- BaTe4O9 in C2/c: BLYP static permittivity 21; vs measured: BaTe4O9 (monoclinic): static permittivity = 17.5 (ceramic, microwave frequency)
- potassium metasilicate (K2SiO3) in P21/c: MACE-MPA-0 (a learned potential that was trained on PBE), at its own relaxed structure and not DFT's energy of formation -2.3 eV/atom; vs measured: K2SiO3 (phase not stated): formation enthalpy = -357.1 kcal/mol (single crystal, 298 K)
- GdNi in Cmcm: LAK net moment 3.8 μB/atom; vs measured: net moment = 3.6 μB/atom
- cubanite (CuFe2S3) in Pnma: HSEsol isotropic shear modulus 23.9 GPa, isotropic Young's modulus 64.5 GPa, isotropic Poisson's ratio 0.347, elastic constant C11 104 GPa, elastic constant C12 46.5 GPa, elastic constant C13 49.8 GPa
- indium monobromide (InBr) in Cmcm: vdW-DF2 energy of formation -0.9 eV/atom; vs measured: formation enthalpy = -175.3 kJ/mol, or -0.9084 eV/atom (298.15 K)
- orthorhombic iridium monosilicide: HSE06 computed band gap 0.0 eV
- Eu3Sb4S9 in Pnma: revPBE (remark: it relaxed far from the starting structure) lattice constant a 16.754 Å, lattice constant b 4.069 Å, lattice constant c 24.864 Å; vs measured: a = 16.495, b = 4.031, c = 23.843 Å (diffraction, on the paper's own axes)
- PbCu2O2 in C2/c: r2SCAN, corrected for spin-orbit coupling energy of formation -0.7 eV/atom